{"compound": "(110)-oriented MnFe₂PdNi₂ surface", "space_group": "P4/mmm", "system": "5.5 Å film", "method": "r²SCAN+rVV10", "work function [eV]": 4.6}
{"compound": "Zn₃SSeTe", "space_group": "Imm2", "method": "rSCAN", "remark": "doubtful: it includes the strain energy of another functional's geometry", "formation energy [eV per atom]": -0.8}
{"compound": "IrCo2Al4", "space_group": "R-3m", "system": "(0001) surface, 19.4 Å film", "method": "vdW-DF", "surface energy [J/m²]": 1.7}
{"compound": "CuInSn", "space_group": "F-43m", "method": "r²SCAN", "volume [Å³ per atom]": 21}
{"compound": "Ti3Ag4", "space_group": "I4/mmm", "method": "MACE-MPA-0 (machine-learned potential)", "remark": "doubtful: it relaxed to a cell whose proportions differ from the given one's by over 8%", "volume [Å³ per atom]": 17}
{"compound": "NaLiMn₂Cl₆", "space_group": "R3", "method": "WC", "remark": "doubtful", "hole mass (harmonic mean over directions) [m_e]": 3.607}
{"compound": "W₂MoCrN₄", "space_group": "P-6m2", "system": "neutral interstitial carbon atom, 32-atom cell, from the pure elements", "method": "r²SCAN+SOC", "formation energy [eV]": 3.7}
{"compound": "Mn3Ge", "space_group": "Pm-3n", "lab value": "Mn3Ge (hexagonal, breathing kagome, P63/mmc): ordered moment = 2.2 μB (for Mn, 10 K, polarized neutron diffraction)", "method": "HSE", "density of states within about 0.4 eV of the Fermi level [states/eV per atom]": 0.387, "spin polarisation near the Fermi level [%]": 0.10, "largest spin moment on one atom [μB]": 4.148}
{"compound": "NbSn₃S₈", "system": "two-dimensional crystal", "method": "optPBE-vdW", "computed widest gap near the Fermi level [eV]": 0.206}
{"compound": "AlB₂", "system": "(11-20)-oriented film, about 8 Å thick, with Cd for the outermost Al", "method": "HSE", "work function [eV]": 4.3}
{"compound": "Hf2CuAs4", "space_group": "P-4m2", "system": "neutral As-on-Cu antisite, 28-atom cell, from the pure elements", "method": "r²SCAN", "remark": "doubtful", "formation energy [eV]": 2.7}
{"compound": "Pt₃Ag", "space_group": "P-6m2", "system": "neutral interstitial nitrogen atom, 36-atom cell, Pt-rich", "method": "HSE", "remark": "doubtful: it includes the strain energy of another functional's geometry", "formation energy [eV]": 2.9}